First-principles data

Q: What does r2SCAN+rVV10 give for Sn$_4$SbSe$_7$ [Cm]?
A: The bulk modulus K is 34 GPa.

Q: What does r2SCAN+U give for CuCrTeO$_6$ [Pc]?
A: The bulk modulus K is 189 GPa.

Task: estimate the r2SCAN meta-GGA result for Th2Au2In [P4/mbm].
Answer: bulk modulus K 103 GPa

Q: What does r2SCAN meta-GGA give for the silver gold aluminum oxide AgAuAl$_2$O$_4$ [P$\bar{6}$m2]?
A: The bulk modulus K is 184 GPa.

Task: estimate the r2SCAN+rVV10 result for intermetallic MgRh$_3$In$_3$ [R$\bar{3}$m].
Answer: bulk modulus K 138 GPa

Task: estimate the r2SCAN meta-GGA result for intermetallic Sc$_4$MgPt$_5$ [P4/mmm].
Answer: bulk modulus K 145 GPa

Task: estimate the r2SCAN+rVV10 result for antiperovskite Y$_3$InC.
Answer: bulk modulus K 85 GPa

Task: estimate the r2SCAN+rVV10 result for the indium niobium oxide InNb$_3$O$_9$ [P2$_1$/m].
Answer: bulk modulus K 138 GPa

Q: What does r2SCAN+rVV10 give for Zn$_5$TeSe$_4$ [R3m]?
A: The bulk modulus K is 64 GPa.

Q: What does r2SCAN+rVV10 give for the thallium zirconium sulfide Tl$_2$ZrS$_3$ [P2$_1$/m]?
A: The bulk modulus K is 38 GPa.

Q: What does r2SCAN meta-GGA give for La4MgSi3O13 [P63]?
A: The bulk modulus K is 126 GPa.

Task: estimate the r2SCAN meta-GGA result for the lanthanum nickel oxide La$_2$NiO$_4$ [P4$_2$/ncm].
Answer: bulk modulus K 136 GPa

Task: estimate the r2SCAN+rVV10 result for rock-salt lutetium monotelluride.
Answer: bulk modulus K 75 GPa

Q: What does r2SCAN meta-GGA give for Zr$_{15}$GeO$_{32}$ [P1]?
A: The bulk modulus K is 194 GPa.

Task: estimate the r2SCAN meta-GGA result for the lanthanum gadolinium oxide La$_2$GdO$_3$ [P$\bar{3}$m1].
Answer: bulk modulus K 135 GPa

Task: estimate the DFT (PBEsol) result for tetragonal lead titanate.
Answer: bulk modulus K 72 GPa
Measurements on it find a bulk modulus of 82.4 GPa (tetragonal perovskite, powder, 298 K, Birch-Murnaghan fit, K0' fixed at 4, diamond-anvil X-ray diffraction).

Q: What does r2SCAN meta-GGA give for CrSb$_2$ (chromium diantimonide) [C2/c]?
A: The bulk modulus K is 49 GPa.
In experiments on CrSb2 (I4/mcm), the bulk modulus is 77 GPa (synchrotron powder XRD in a diamond anvil cell).

Task: estimate the r2SCAN meta-GGA result for TiBe$_3$Cd$_4$Sn$_8$P$_{16}$ [I$\bar{4}$].
Answer: bulk modulus K 70 GPa

Q: What does r2SCAN meta-GGA give for the scandium zirconium nitride Sc$_2$Zr$_3$N$_4$ [C2/m]?
A: The bulk modulus K is 194 GPa.

Q: What does r2SCAN meta-GGA give for the manganese iron tin nitride Mn$_6$FeSnN$_2$ [P4/mmm]?
A: The bulk modulus K is 125 GPa.

Q: What does r2SCAN meta-GGA give for the barium niobium oxide Ba$_5$Nb$_5$O$_{17}$ [Immm]?
A: The bulk modulus K is 104 GPa.

Q: What does r2SCAN meta-GGA give for C54 TiGe2 [Fddd]?
A: The bulk modulus K is 122 GPa.

Task: estimate the r2SCAN+rVV10 result for GeAs$_4$Se$_7$ [P$\bar{3}$m1].
Answer: bulk modulus K 42 GPa

Q: What does r2SCAN meta-GGA give for intermetallic Ca$_3$Zn$_2$Ga [C2/c]?
A: The bulk modulus K is 36 GPa.